Simulation summary

Crystal  Space group  Case  observed  Functional  Remark  Result
Mo2SSe2Te  P3m1  at 2 GPa  -  PBE+D3(BJ)  without LO-TO splitting  highest phonon wavenumber at q = 0 (without LO–TO splitting) 430 cm^-1
Sb2Se3  P61  on the lattice of In2Se3  unstrained Sb2Se3 (phase not stated): smallest direct gap 1.17 eV (polycrystal, stoichiometric)  GGA-PBEsol  -  calculated minimum vertical band gap 0.714 eV
rhombohedral HfSiC2  R3m  -  -  r²SCAN  -  atomic volume 13.1 A^3/atom
trigonal Se  P3_221  +1.6% uniaxial deformation along [11-20]  unstrained Se (P3121): volume 26.10 Å³/atom (diffraction)  PET-MAD-S 1.6+D3(BJ) (machine-learned potential)  doubtful: it relaxed to a cell whose proportions differ from the given one's by over 8%  atomic volume 27.8 A^3/atom
Bi5SbSe9  -  2D sheet  -  LDA  -  ionisation energy 6.06 eV
TaW2  I4/mmm  -  -  r²SCAN  -  calculated band gap 0.00 eV
orthorhombic BaTiO3  Amm2  (001) in-plane biaxial strain of -2.4%  unstrained BaTiO3 (Amm2): volume 12.87 Å³/atom (diffraction)  rigid-ion Morse (force field)  doubtful  atomic volume 12.4 A^3/atom
TlGaBi2  P4/mmm  on the lattice of TlInBi2  -  GGA-PBEsol  doubtful: the k-mesh, or the interpolation on it, may be too coarse  density of states within about 0.2 eV of the Fermi energy 0.509 states/eV per atom; mean Fermi velocity ⟨vF⟩ 6.658 10⁵ m/s
tetragonal ordered Sc0.5In0.5N  I4_1/amd  -  -  LDA  -  ΔE (vs. R-3m phase) 22.53 meV per atom
Ge2BiIn3Te8  Pm  -  -  r²SCAN  -  heat of formation -0.08 eV atom⁻¹
monoclinic Pt2Ni2SiGe3  Pm  -  -  PET-OMat-S (machine-learned potential)  -  heat of formation -0.42 eV atom⁻¹
trigonal NiAs2O6  P-31m  -  -  LDA  -  net spin moment 0.22 μB/atom